Simulation summary

According to SevenNet-l3i5 (machine-learned potential), monoclinic HfW2ZrSi4 (space group Pm, No. 6) (remark: doubtful: it relaxed to a cell whose proportions differ from the given one's by over 8%) has a G_VRH of 63.52 GPa and a VRH Young's modulus of 172.3 GPa.

According to bond-order (force field), hexagonal cadmium telluride (+1% biaxial strain in the (11-20) plane) has a strain energy per atom of 1.334 meV/atom and a mean biaxial stress (tension positive) of 0.625 GPa.

At the r2SCAN level, tetragonal Co3Ru3WTa (space group P4mm, No. 99) (+0.75% biaxial strain in the (001) plane) shows an electronic DOS in a window of about ±0.2 eV centered on the Fermi energy of 0.799 states/eV per atom, a strain energy per atom of 1.835 meV/atom and a mean biaxial stress (tension positive) of 2.960 GPa.

According to PBE, monoclinic Mo2W5 (space group C2/m, No. 12) (-0.8% biaxial strain in the (010) plane) has an a of 9.460 Å, a lattice parameter b of 4.526 Å, a cell parameter along the c axis of 5.235 Å, a volumetric mass density of 16.55 g/cm3, an average distance from each atom to its closest neighbor of 2.729 Å and a smallest first-neighbour distance of molybdenum of 2.727 Å.

At the PBEsol level, hexagonal CrMoC2 (space group P63/mmc, No. 194) (-3% biaxial strain in the (0001) plane, other dimensions held) shows an average distance from each atom to its closest neighbor of 2.035 Å, a smallest first-neighbour distance of chromium of 1.996 Å and a longest Cr–neighbour distance in the first coordination sphere of 1.996 Å.

At the PBEsol level, monoclinic AlGa3As3Sb (space group Cm, No. 8) (+0.8% uniaxial strain along [001]) shows a mean atomic volume of 24.3 Å3/atom.

At the LDA level, monoclinic CuLi5Cl6 (space group C2/m, No. 12) (remark: doubtful) shows a harmonic mean of the directional hole effective masses of 6.551 m_e.

According to PBEsol, tetragonal Nb2SrLi2O7 (space group I4/mmm, No. 139) has an a of 3.949 Å, a cell parameter along the c axis of 18.00 Å, a volumetric mass density of 4.726 g/cm3, an average distance from each atom to its closest neighbor of 2.027 Å, a smallest first-neighbour distance of strontium of 2.733 Å and a longest Sr–neighbour distance in the first coordination sphere of 2.792 Å. When it is measured, a = 3.958, c = 18.011 Å (diffraction).

At the GFN1-xTB (tight binding) level, orthorhombic ordered In0.5Ga0.5N (space group Pmn21, No. 31) (-1% uniaxial strain along [010]) shows a strain energy per atom of 0.494 meV/atom and a uniaxial stress (tension positive) of -1.076 GPa.

According to HSE06@PBE, trigonal Zn5Mg3S7Se (space group P3m1, No. 156) (+1% biaxial strain in the (11-20) plane) has a calculated lowest direct bandgap of 2.703 eV.

According to r2SCAN, rhombohedral Bi2LiKO6 (space group R3m, No. 160) (on the lattice of KLiNb2O6) has an electronic DOS in a window of about ±0.2 eV centered on the Fermi energy of 1.008 states/eV per atom.

According to SCAN, BeS2 (space group Cccm) (+1.5% biaxial strain in the (001) plane) has a mean atomic volume of 21.2 Å3/atom.

At the r2SCAN+rVV10 level, hexagonal ordered Ta0.5Nb0.5P (space group P-6m2, No. 187) (at 4 GPa) (remark: without LO-TO splitting) shows an ω_max(Γ) of 414 cm⁻¹.

At the rVV10 level, tetragonal ZnSn2HgSe4 (space group P4/nmm, No. 129) shows a volumetric mass density of 6.024 g/cm3, an average distance from each atom to its closest neighbor of 2.743 Å, an a of 5.288 Å, a cell parameter along the c axis of 16.15 Å and an average Se-site bond length (4 nearest neighbors) of 2.803 Å.

According to GW (G0W0@PBE), monoclinic carbon dioxide (CO2) (space group C2/c, No. 15) has a calculated lowest direct bandgap of 10.25 eV.

According to PBEsol, tetragonal Pd3Co3Mg2C2 (space group P-4m2, No. 115) has a volumetric mass density of 7.793 g/cm3, an average distance from each atom to its closest neighbor of 2.097 Å, an a of 3.924 Å, a cell parameter along the c axis of 7.871 Å and an average Pd-site bond length (2 nearest neighbors) of 1.997 Å.

At the LDA level, rhombohedral Al2Sc2YN5 (space group R3m, No. 160) (-3% biaxial strain in the (0001) plane, other dimensions held) shows a calculated energy gap of 0.00 eV.

According to PBE, orthorhombic ordered Mg0.25Zn0.75O (space group Pmm2, No. 25) (+1.5% biaxial strain in the (001) plane, other dimensions held) (remark: without LO-TO splitting) has an ω_max(Γ) of 510 cm⁻¹.

At the MACE-MPA-0 (machine-learned potential) level, O3-type VNaS2 shows a ΔHf of -1.02 eV atom⁻¹.

At the PET-OMat-S (machine-learned potential) level, orthorhombic aluminum antimonide (AlSb) (space group Cmcm, No. 63) (+3% uniaxial strain along [010], other dimensions held) (remark: without LO-TO splitting) shows an ω_max(Γ) of 231 cm⁻¹. Experiment gives unstrained AlSb (F-43m) a highest zone-centre phonon of 319 cm⁻¹ (infrared reststrahlen reflectivity).

According to PBE, TiCoAl2 (space group Pmmm) (on the lattice of TiCoCu2) has an electronic DOS in a window of about ±0.2 eV centered on the Fermi energy of 0.666 states/eV per atom, a ⟨vF⟩ of 3.077 10⁵ m/s, a direction-averaged Drude plasma frequency of 4.492 eV and an orientation-averaged ρλ product of 9.676 10⁻¹⁶ Ω m².

At the PBE level, a sheet of SnBa5O6 (remark: doubtful) shows a valence band maximum below the vacuum level of 1.53 eV.

At the PET-MAD-S 1.6 (machine-learned potential) level, monoclinic Ti8CN3 (space group P2/m, No. 10) (+1.5% uniaxial strain along [010]) shows a strain energy per atom of 2.914 meV/atom and a uniaxial stress (tension positive) of 4.894 GPa.

At the PBE level, wurtzite beryllium telluride (-3.6% biaxial strain in the (0001) plane, other dimensions held) shows a lowest optical phonon frequency at Γ (imaginary shown as negative) of 66.66 cm⁻¹ and a direction-averaged optical dielectric constant of 7.555. Experiment gives unstrained BeTe (zinc blende, F-43m) an electronic permittivity of 7 (298 K, infrared reflection).

At the PET-OMat-S (machine-learned potential) level, rhombohedral Ti2CNb (space group R-3m, No. 166) (at 2 GPa) shows a mean atomic volume of 14.3 Å3/atom.

According to r2SCAN, orthorhombic Zr5SrBa4O15 (space group Cmmm, No. 65) has a ΔHf of -3.59 eV atom⁻¹.

At the PET-OMat-S (machine-learned potential) level, trigonal CrW3N4 (space group P3m1, No. 156) shows a ΔHf of -0.25 eV atom⁻¹.

At the PET-OMat-S (machine-learned potential) level, monoclinic ordered W0.75Mo0.25Si2 (space group C2/m, No. 12) (+1.5% biaxial strain in the (010) plane) shows a mean atomic volume of 14.0 Å3/atom.

At the MACE-MPA-0 (machine-learned potential) level, SrMg2P2 (space group P-3m1) shows a mean atomic volume of 23.0 Å3/atom.

At the MEAM (force field) level, L11 CuNi shows a mean atomic volume of 11.3 Å3/atom.

At the r2SCAN level, LiCuMn4S8 (space group F-43m) (on the lattice of LiCuTi4S8) shows a largest on-site spin moment of 3.519 μB.

According to PET-MAD-S 1.6 (machine-learned potential), hexagonal GaLi2 (space group P63/mmc, No. 194) has a mean atomic volume of 15.8 Å3/atom. Experimentally, GaLi2 (Cmcm) has a volume of 15.83 Å³/atom (diffraction).